AlH3 in Pnnm
functional: GGA-PBEsol
lattice constant a: 5.425 Å
lattice constant b: 7.355 Å
lattice constant c: 5.751 Å
density: 1.303 g/cm³
mean distance to the nearest neighbour: 1.713 Å
shortest distance from Al to its first shell of neighbours: 1.692 Å
expt.: a = 5.381, b = 7.356, c = 5.775 Å (synchrotron X-ray powder diffraction, on the paper's own axes); AlH3 (R-3c): density 1.48 g/cm³

Ba2LaNbO6 in C2/m, -1.6% biaxial strain in the (010) plane
functional: r²SCAN
lattice constant a: 10.36 Å
lattice constant b: 6.180 Å
lattice constant c: 6.072 Å
density: 6.292 g/cm³
mean distance to the nearest neighbour: 2.160 Å
shortest distance from La to its first shell of neighbours: 2.350 Å

WMoS2Se2, sheet
functional: GGA-PBE
lattice constant a: 3.253 Å
lattice constant b: 5.622 Å
mean distance to the nearest neighbour: 2.456 Å
height between the outermost atoms: 3.454 Å

LiMn5F12 in Cmmm
functional: PBE+U
lattice constant a: 6.832 Å
lattice constant b: 6.933 Å
lattice constant c: 9.850 Å